1. ordered CdGa0.5In1.5O4 [R-3m, no. 166]: r²SCAN mean atomic volume 13.4 Å³ per atom
2. TiTaWMo [Cmm2, no. 35], under biaxial strain of -1.6% in the (010) plane: PET-OMAD-S (machine-learned potential) mean atomic volume 15.8 Å³ per atom
3. MgZnO2 [P4/mmm]: GGA-PBE mean atomic volume 10.0 Å³ per atom
4. antifluorite dipotassium hexabromorhenate, under biaxial strain of +1.2% in the (001) plane: r²SCAN (remark: not the ground state) mean atomic volume 32.1 Å³ per atom [observed: unstrained K2ReBr6 (Fm-3m): volume 31.65 Å³/atom (diffraction)]
5. rhenium(VI) oxide (ReO3) [P6_322, no. 182], under biaxial strain of +3% in the (0001) plane: MACE-MPA-0 (machine-learned potential) mean atomic volume 12.5 Å³ per atom [observed: unstrained ReO3 (Pm-3m): volume 13.02 Å³/atom (diffraction)]
6. ordered SrHf0.5Zr0.5O3 [I4/m, no. 87]: r²SCAN mean atomic volume 13.8 Å³ per atom
7. ScCr2C2 [Fddd, no. 70]: GGA-PBE mean atomic volume 11.2 Å³ per atom
8. ordered Mg0.75Zn0.25Se [Pm-3m, no. 221]: SevenNet-l3i5 (machine-learned potential) mean atomic volume 20.6 Å³ per atom
9. Sb2CO [P-6m2, no. 187], P = 15 GPa: PET-MAD-S 1.6 (machine-learned potential) mean atomic volume 14.0 Å³ per atom
10. TiNbCN [Cm, no. 8]: r²SCAN mean atomic volume 10.4 Å³ per atom
11. monoclinic cobalt monogermanide [C2/m, no. 12], under biaxial strain of -1.2% in the (001) plane: GGA-PBEsol mean atomic volume 12.6 Å³ per atom
12. TiSiC2 [Ima2]: PET-OMAD-S (machine-learned potential) mean atomic volume 11.6 Å³ per atom
13. ordered Si0.25Ge0.75 [P-6m2, no. 187], +2% strain applied along the [1-100] axis: AM05 mean atomic volume 22.6 Å³ per atom
14. NaCuS [P4/nmm, no. 129]: GGA-PBEsol mean atomic volume 16.3 Å³ per atom
15. TaSbO5 [I4mm, no. 107], P = 1.5 GPa: GGA-PBE mean atomic volume 18.6 Å³ per atom
16. nickel (Ni): r²SCAN mean atomic volume 10.5 Å³ per atom [observed: volume 10.94 Å³/atom (diffraction)]